First-principles data

PBE run on calcium tungstate [I4₁/amd] finished: average electron effective mass = 1.19 m0
PBEsol run on GaIn₂N₃ [P3̄m1], biaxial ε∥ = +3%, (0001) plane finished: elastic stiffness constant C11 = 199.5 GPa, elastic stiffness constant C12 = 164.9 GPa, elastic stiffness constant C13 = 76.34 GPa, elastic stiffness constant C33 = 330.2 GPa, elastic stiffness constant C44 = 91.53 GPa, average in-plane stress (tensile positive) = 11.33 GPa
optB88-vdW run on sodium chloride finished: cell volume per atom = 22 Å³ per atom; vs experimental value: volume = 22.42 Å³/atom (295 K, diffraction)
PBEsol run on B3 beryllium telluride, at p = 6 GPa finished: a = 5.454 Å, density = 5.593 g cm⁻³, mean nearest-neighbor separation = 2.362 Å, shortest Te nearest-neighbour distance = 2.362 Å, longest Te–neighbour distance in the first coordination sphere = 2.362 Å, ΔV/V0 = -7.975 %; vs experimental value: BeTe (sphalerite, F-43m) at ambient pressure: a = 5.626 Å (298 K); BeTe (zincblende, F-43m) at ambient pressure: density = 5.09 g/cm³ (calculated density)
PBEsol run on aluminum arsenide (remark: doubtful) finished: cell volume per atom = 23 Å³ per atom; vs experimental value: volume = 22.67 Å³/atom (diffraction)
PET-OMAD-S (machine-learned potential) run on AlBP₂ [P4̄m2], uniaxial strain ∥ [100]: +2% finished: strain energy per atom = 3.050 meV atom⁻¹, σ (uniaxial, tension positive) = 3.190 GPa
PBE0 run on KO₃Cl phase II [R3m] finished: calculated energy band gap = 7.6 eV; vs experimental value: KO3Cl (P21/m): band gap = 8.0 eV (reflection and photoemission yield spectra)
r²SCAN+D3(BJ) run on gallium nitride, biaxial ε∥ = -0.75%, (0001) plane finished: calculated energy band gap = 2.6 eV; vs experimental value: unstrained GaN (P63mc): band gap = 3.36 eV (bulk)